DFT results

| Formula | Space group | Case | Functional | Remark | Result | observed |
|---|---|---|---|---|---|---|
| ZnS (zinc sulfide) | P3m1 | biaxially strained by +2% in the (112̄0) plane | MACE-MPA-0 (machine-learned potential) | - | mean atomic volume 20.7 Å3/atom | unstrained ZnS (P63mc): volume 19.81 Å³/atom (diffraction) |
| Sc-Ga-Al compound Sc₂GaAl₃ | R3̄m | - | PET-MAD-S 1.6 (machine-learned potential) | - | mean atomic volume 17.5 Å3/atom | - |
| Cs2NaLiTeSe | I212121 | - | PBEsol+D3(BJ) | - | directional harmonic mean hole mass ⟨1/mh*⟩⁻¹ 0.839 mₑ; ΔE_mix vs. P4̄m2 Cs₂NaLiTe₂ and P4̄m2 Cs₂NaLiSe₂ 11.57 meV atom⁻¹ | - |
| D019 MoIr₃ | - | - | DFT (PBEsol) | - | ρ(300 K) 13.6 uOhm cm | - |
| WTi₂C₂Si | P6₃/mmc | - | HSE06 hybrid DFT | - | bulk modulus K 230 GPa | - |
| Ba2BeN2 | I4/mmm | -0.75% uniaxial strain along [100] | evGW0@r2SCAN | - | theoretical electronic band gap 1.57 eV | - |
| Ti-Co-Al compound Ti₂Co₃Al | P4/mmm | - | MS-PBEl | - | net magnetization 0.36 μB/atom | - |
| B₂NP | P4̄m2 | biaxially strained by -1.5% in the (110) plane | PET-OMat-S (machine-learned potential) | without LO-TO splitting | highest-frequency Γ mode without LO–TO splitting 971 cm-1 | - |
| Sc₃Sb (scandium antimonide) | Pm3̄n | - | DFT (PBEsol) | - | E_f -0.52 eV/atom | - |
| Na₂LiTaS₄ (sodium lithium tantalum sulfide) | P4̄2m | [100] axis strained uniaxially by -1% | DFT-LDA | - | mean atomic volume 33.1 Å3/atom | - |
| Ta-Cr-Mn compound TaCr₂Mn | F4̄3m | biaxially strained by +1.2% in the (111) plane | DFT (PBEsol) | without LO-TO splitting | highest-frequency Γ mode without LO–TO splitting 280 cm-1 | - |
| NaCl-type SrS | - | +1.6% [111] uniaxial strain, lateral dimensions fixed | rSCAN | - | theoretical electronic band gap 2.93 eV | unstrained SrS (Fm-3m): band gap 4.1 eV |
| RbSnInBr₄Cl₂ | C2 | biaxially strained by -2.4% in the (001) plane | DFT (PBEsol) | - | mean atomic volume 36.1 Å3/atom | - |
| LaInTe₂ (lanthanum indium telluride) | Amm2 | - | DFT (PBEsol) | - | unit cell dimension a 4.633 angstrom; b 4.368 angstrom; c lattice constant 11.87 angstrom; crystal density 7.036 g/cm^3; average nearest-neighbor distance 3.039 angstrom | - |
| Pt-Pd compound Pt₃Pd | I4/mmm | biaxially strained by +1.5% in the (001) plane | r2SCAN+SOC | - | mean atomic volume 15.3 Å3/atom | - |
| Ta₂WMoC₄ (tantalum tungsten molybdenum carbide) | P3m1 | fixed Ta₂WMoN₄ cell | DFT (PBEsol) | - | phonon-induced electrical resistivity parallel to the basal plane at 300 K 42.89 uOhm cm; ρc (phonon-limited, 300 K) 90.18 uOhm cm; electron-phonon interaction constant lambda 1.032; electronic mean free path ℓ at 300 K 1.998 nm | - |